Q: What does DFT-PBE give for Co3Ir (Pmm2) (+1% biaxial strain in the (001) plane)?
A: The cell volume per atom is 12.1 A^3/atom.

Q: What does DFT-PBE give for BaCaHf2O6 (Pmm2) (under an applied pressure of 2 GPa)?
A: The cell volume per atom is 14.1 A^3/atom.

Task: estimate the PET-OMat-S (machine-learned potential) result for cubic BaSnO3 (Pm-3m).
Answer: cell volume per atom 14.7 A^3/atom
Experiment gives it a volume of 13.87 Å³/atom (diffraction).

Task: estimate the PET-OMat-S+D3(BJ) (machine-learned potential) result for InGaP2 (P3m1).
Answer: cell volume per atom 22.8 A^3/atom